{"compound": "clinocervantite (SbO2)", "system": "+0.8% uniaxial deformation along [001]", "method": "GGA-PBEsol", "mean electron effective mass [m_e]": 0.79}
{"compound": "cubic Sr2VReO6", "space_group": "Fm-3m", "method": "GGA-PBEsol", "volume [Å³/atom]": 11.6}
{"compound": "orthorhombic CoNiSi2", "space_group": "Pmc21", "system": "(010)-plane biaxial strain: -1.5%", "method": "GFN1-xTB (tight binding)", "volume [Å³/atom]": 12.8}
{"compound": "tetragonal Hf3TiCN3", "space_group": "P4mm", "system": "(110)-plane biaxial strain: +2%", "method": "GGA-PBE", "volume [Å³/atom]": 11.8}
{"compound": "orthorhombic MnZnF4", "space_group": "Cmmm", "method": "PBE+U", "largest spin moment on one atom [μB]": 4.587}
{"compound": "hexagonal HfWN2", "space_group": "P-6m2", "system": "ordering with P-6m2 symmetry, 62% of pairs unlike", "method": "GGA-PBE", "density [g/cm³]": 14.65, "mean distance to the nearest neighbour [Å]": 2.209, "lattice constant a [Å]": 5.918, "lattice constant c [Å]": 5.836}
{"compound": "tetragonal ordered Hf0.25Zr0.75O2", "space_group": "I-42m", "system": "(110)-plane biaxial strain: -0.8%", "method": "GGA-PBE", "energy relative to the unstrained cell [meV/atom]": 1.293, "mean in-plane stress, positive in tension [GPa]": -2.046}
{"compound": "FeOCl-type TiNBr", "method": "r2SCAN+rVV10", "remark": "doubtful", "hole mass (harmonic mean over directions) [m_e]": 0.368}
{"compound": "monoclinic ordered Sc0.75Al0.25N", "space_group": "Pm", "method": "GGA-PBE", "hole mass (harmonic mean over directions) [m_e]": 0.414}
{"compound": "wurtzite GaN", "system": "at 8 GPa", "method": "GW (G₀W₀@PBEsol)", "calculated smallest direct gap [eV]": 3.429, "experimental value": "GaN (wurtzite, P63mc) at ambient pressure: band gap = 3.42 eV"}
{"compound": "monoclinic SnSi2Ge3", "space_group": "Cm", "system": "ordering with Cm symmetry, 44% of pairs unlike", "method": "r²SCAN", "remark": "doubtful: it includes the strain energy of another functional's geometry", "formation energy [eV/atom]": 0.08}
{"compound": "NiAs-type MgTe", "space_group": "P63/mmc", "system": "+1% biaxial strain in the (10-10) plane", "method": "GGA-PBEsol", "mean electron effective mass [m_e]": 0.28}
{"compound": "orthorhombic SiO2", "space_group": "P212121", "system": "(100)-plane biaxial strain: +0.75%", "method": "Vashishta (force field)", "energy relative to the unstrained cell [meV/atom]": 0.333, "mean in-plane stress, positive in tension [GPa]": 0.515}
{"compound": "orthorhombic BaTiO3", "system": "(001)-plane biaxial strain: +1%", "method": "rigid-ion Morse (force field)", "remark": "doubtful", "energy relative to the unstrained cell [meV/atom]": 2.726, "mean in-plane stress, positive in tension [GPa]": 3.350}
{"compound": "TiNiAl2", "space_group": "I4/mmm", "system": "+4.5% uniaxial strain along [001]", "method": "MACE-MPA-0 (machine-learned potential)", "volume [Å³/atom]": 13.9}
{"compound": "monoclinic ordered Hf0.5Zr0.5O2", "space_group": "Pc", "system": "(001)-plane biaxial strain: +3%", "method": "GGA-PBE", "lattice constant a [Å]": 5.321, "lattice constant b [Å]": 5.374, "lattice constant c [Å]": 5.245, "density [g/cm³]": 7.528, "mean distance to the nearest neighbour [Å]": 2.130, "shortest distance from Zr to its first shell of neighbours [Å]": 2.110}
{"compound": "Ga3AlN4", "space_group": "P-43m", "system": "-0.8% biaxial strain in the (001) plane", "method": "GGA-PBEsol", "energy relative to the unstrained cell [meV/atom]": 1.235, "mean in-plane stress, positive in tension [GPa]": -2.155}
{"compound": "orthorhombic Sr2OI2", "space_group": "Cmmm", "method": "SevenNet-0 (machine-learned potential)", "shear modulus (Hill average) [GPa]": 10.93, "Young's modulus (Hill average) [GPa]": 29.10, "Poisson's ratio (Hill average)": 0.332, "longitudinal speed of sound in a polycrystal [km/s]": 3.044, "transverse speed of sound in a polycrystal [km/s]": 1.528, "elastic Debye temperature [K]": 161.4}
{"compound": "orthorhombic ZnGeN2", "space_group": "Pna21", "system": "+2% biaxial strain in the (001) plane, other dimensions held", "method": "GGA-PBE", "mean electron effective mass [m_e]": 0.15}
{"compound": "hexagonal MoN", "space_group": "P63/mmc", "system": "-2.4% (0001) biaxial strain, out-of-plane dimension fixed", "method": "r²SCAN", "mean distance to the nearest neighbour [Å]": 2.127, "shortest distance from Mo to its first shell of neighbours [Å]": 2.108, "longest distance from Mo to its first shell of neighbours [Å]": 2.182}
{"compound": "hexagonal La2Tl", "space_group": "P63/mmc", "method": "PET-OMAD-S (machine-learned potential)", "volume [Å³/atom]": 31.0}
{"compound": "cubic VCoSi", "space_group": "F-43m", "method": "GGA-PBE", "hole mass (harmonic mean over directions) [m_e]": 0.715, "shear modulus (Hill average) [GPa]": 105.1, "Young's modulus (Hill average) [GPa]": 266.7, "elastic constant C11 [GPa]": 319.6, "elastic constant C12 [GPa]": 129.0}
{"compound": "orthorhombic ordered Ge0.5SiSn0.5C", "space_group": "Imm2", "system": "ε = +1% along [010], all other strain components zero", "method": "optB88-vdW", "density of states within about 0.2 eV of the Fermi level [states/eV per atom]": 0.269}
{"compound": "rhombohedral Al4P3", "space_group": "R-3m", "system": "fixed Sn4P3 cell", "method": "optB88-vdW", "remark": "doubtful", "density of states within about 0.2 eV of the Fermi level [states/eV per atom]": 0.373}
{"compound": "VS2", "system": "isolated sheet", "method": "PBEsol+U", "remark": "without LO-TO splitting", "highest zone-center phonon frequency [cm-1]": 455}
{"compound": "orthorhombic ordered Ge0.8Si0.2", "space_group": "Imma", "system": "(001)-plane biaxial strain: +3%", "method": "GFN1-xTB (tight binding)", "volume [Å³/atom]": 24.5}
{"compound": "orthorhombic VNbO4", "space_group": "Cmmm", "method": "GGA-PBE", "remark": "doubtful: it includes the strain energy of another functional's geometry", "formation energy [eV/atom]": -2.46}
{"compound": "monoclinic Y3AlN4", "space_group": "Pm", "method": "SevenNet-l3i5 (machine-learned potential)", "shear modulus (Hill average) [GPa]": 44.70, "Young's modulus (Hill average) [GPa]": 119.4, "Poisson's ratio (Hill average)": 0.336, "longitudinal speed of sound in a polycrystal [km/s]": 6.285, "transverse speed of sound in a polycrystal [km/s]": 3.124, "elastic Debye temperature [K]": 415.5}
{"compound": "SnSi4C5", "space_group": "P3m1", "method": "PBE+D3", "mean electron effective mass [m_e]": 0.33}
{"compound": "cubic LiIrAl2", "space_group": "Fm-3m", "method": "GGA-PBEsol", "density of states within about 0.2 eV of the Fermi level [states/eV per atom]": 0.383, "mean Fermi velocity [10⁵ m/s]": 7.723}
{"compound": "hexagonal CdSe", "method": "PET-OMAD-S (machine-learned potential)", "lowest optical phonon at the zone centre (negative if imaginary) [cm⁻¹]": 31.72}
{"compound": "rock-salt ScN", "system": "+2.4% (001) biaxial strain, out-of-plane dimension fixed", "method": "PET-MAD-S 1.6 (machine-learned potential)", "remark": "without LO-TO splitting", "highest zone-center phonon frequency [cm-1]": 367, "experimental value": "ScN (Fm-3m): highest zone-centre phonon = 340.7 cm⁻¹ (film, spectroscopic ellipsometry)"}